[DFT (PBE)] paraelectric lithium niobate [R-3c] (remark: doubtful: it includes the strain energy of another functional's geometry): enthalpy of formation = -2.52 eV per atom; vs observed: LiNbO3 (R3c): formation enthalpy -1338 kJ/mol
[DFT (PBE)] La₂MoO₆ [R-3]: lowest Γ-point phonon frequency excluding acoustic modes (imaginary reported as negative) = 63.47 cm-1, average electronic part of the relative permittivity = 4.192, long-wavelength refractive index n∞ averaged over polarisation directions = 2.047, birefringence n∥ − n⊥ relative to the optic axis = 0.195
[GW (G₀W₀@LDA)] MgO [Fm-3m], -1.6% biaxial strain in the (001) plane: calculated minimum vertical band gap = 7.402 eV; vs observed: unstrained MgO (Fm-3m): band gap 7.6 eV
[MACE-MPA-0 (machine-learned potential)] AuAgMg₂ [Fm-3m]: mean atomic volume = 18.1 Å^3/atom
[DFT (PBEsol)] CrP (chromium phosphide) [P6₃/mmc]: mean atomic volume = 11.9 Å^3/atom; vs observed: CrP (Pnma): volume 12.47 Å³/atom (diffraction)
[DFT (PBE)] CuPt-ordered In₀.₅Al₀.₅P: calculated minimum vertical band gap = 1.435 eV; vs observed: In0.5Al0.5P (alloy, F-43m): smallest direct gap 2.69 eV (film, 5 K)
[r2SCAN meta-GGA] AgInW₂O₈ (silver indium tungstate) [P2/c], under biaxial strain of -1.6% in the (001) plane: maximum distance from W to its first-shell neighbors = 2.195 Å, strain component in the direction normal to (001) = 1.285 %
[GLLB-SC] Mg₃Sb₂ (magnesium antimonide) [P-3m1], under biaxial strain of -0.75% in the (0001) plane: calculated VBM–CBM gap = 1.05 eV; vs observed: unstrained Mg3Sb2 (α, P-3m1): band gap 0.82 eV (298 K)
[DFT (PBE)] ordered Zn₀.₅Cd₀.₅Al₂O₄ [F-43m] (remark: doubtful: it includes the strain energy of another functional's geometry): enthalpy of formation = -2.46 eV per atom
[DFT (PBE)] ordered Ga₀.₅Al₀.₅N [P4/mmm], -3% strain along [001], no Poisson relaxation: total energy per atom referenced to zero strain = 10.58 meV atom⁻¹, uniaxial tensile stress (negative in compression) = -12.92 GPa
[rigid-ion Morse (force field)] rutile TiO2 [P42/mnm], +0.75% biaxial strain in the (100) plane: mean atomic volume = 10.6 Å^3/atom; vs observed: unstrained TiO2 (P42/mnm): volume 10.41 Å³/atom (diffraction)
[BLYP] VMn2Si [Fm-3m]: net spin moment = 0.24 μB/atom
[DFT (PBE)] β-copper(I) chloride, uniaxially strained by -3% along [11-20]: mean atomic volume = 19.8 Å^3/atom; vs observed: unstrained CuCl (P63mc): volume 21.25 Å³/atom (diffraction)
[r2SCAN meta-GGA] L10 CoPt: net spin moment = 1.22 μB/atom; vs observed: net moment 1.2 μB/atom
[DFT (PBE)] In3AlN3As [Pmmm]: enthalpy of formation = 0.27 eV per atom
[DFT (PBE)] T-lanthanum cuprate [I4/mmm], under biaxial strain of +2% in the (001) plane: strain component in the direction normal to (001) = -1.630 %
[revPBE] PbZnSSe [Pmm2]: harmonic mean of the directional hole effective masses = 0.603 mₑ
[PBE0+D3(BJ)-ATM] Sc5AlN6 [C2/m]: calculated VBM–CBM gap = 1.85 eV
[DFT (PBE)] CdZnSSe [R3m]: mean atomic volume = 25.0 Å^3/atom
[WC] ordered Sc₀.₂₅Al₀.₇₅N [P3m1], under 16 GPa: effective mass of electrons = 0.84 mₑ
[PBEsol+SOC] hexagonal WC [P-6m2], -3% biaxial strain in the (0001) plane, other dimensions held: average DOS within approximately ±0.2 eV of the Fermi level = 0.138 states/eV per atom
[DFT (PBEsol)] L10 TiGa [P4/mmm]: average DOS within approximately ±0.2 eV of the Fermi level = 0.706 states/eV per atom, mean Fermi speed = 4.179 10⁵ m/s, isotropic shear modulus μ (Hill approximation) = 76.48 GPa, modulus of elasticity (Hill average) = 191.8 GPa, elastic stiffness constant C11 = 215.0 GPa, elastic stiffness constant C12 = 72.81 GPa
[DFT (PBEsol)] Na₂LiInF₆ [Fm-3m]: lattice parameter along the a axis = 8.046 Å, theoretical density = 3.593 g/cm³, average nearest-neighbor distance ⟨dNN⟩ = 2.149 Å
[DFT (PBE)] TlCl (thallium(I) chloride) [Fm-3m] (remark: without LO-TO splitting): highest optical phonon frequency at Γ = 62 cm-1; vs observed: TlCl (Pm-3m): zone-centre TO phonon 63.7 cm⁻¹ (table mostly at 300 K)